V4S7Se [R3m] / r2SCAN meta-GGA (remark: doubtful) / formation energy per atom -0.98 eV atom⁻¹
trigonal Te [P3121], at 3 GPa / r2SCAN+rVV10 / volume per atom 31.2 Å³/atom; vs experimental value: Te (P3121) at ambient pressure: volume = 33.94 Å³/atom (diffraction)
monoclinic Al4 Ge1 O8 [C2/m] / DFT-LDA / volume per atom 9.6 Å³/atom
Sc3GaN4 [R-3m] / LDA (VWN) / hole effective mass m$_{h}$* harmonically averaged over directions 0.690 mₑ
tetragonal O6 Sn1 Sr2 Ti1 [I4/m] / DFT (PBEsol) / formation energy per atom -2.78 eV atom⁻¹
hexagonal In1 Sb1 [P6$_{3}$/mmc] / PET-OMat-S (machine-learned potential) / E − E$_{WZ}$ 163.7 meV/atom
Cd3ZnS3Se [Pm], +0.75% uniaxial strain along [010] / r2SCAN meta-GGA / a 6.709 Å / b-axis length 4.150 Å / cell parameter along the c axis 7.119 Å / D$_{calc}$ 4.840 g cm⁻³ / average nearest-neighbor distance ⟨d$_{NN}$⟩ 2.457 Å / shortest bond length from Cd to its first coordination sphere 2.535 Å
Ga3As2Sb [I-4m2] / SevenNet-l3i5 (machine-learned potential) / formation energy per atom -0.26 eV atom⁻¹
rock-salt LaAs [Fm-3m], under biaxial strain of -1.5% in the (110) plane / DFT-LDA / computed E$_{gap}$ 0.00 eV
Mg2Si [Fm-3m] / DFT (PBEsol) / computed E$_{g}$^dir 1.847 eV; vs experimental value: smallest direct gap = 2.17 eV (roughly, at 77 K, by reflectivity)
hexagonal Hf1 Zr1 [P-6m2], P = 4.5 GPa / DFT (PBEsol) / DOS within ~0.2 eV of E$_{F}$ 0.891 states/eV per atom / Fermi velocity averaged over the Fermi surface 3.049 10⁵ m/s
orthorhombic La1 Na1 O6 Zr2 [Pmm2] / SevenNet-0 (machine-learned potential) / lowest ω$_{opt}$(Γ) (< 0 if imaginary) 48.23 cm^-1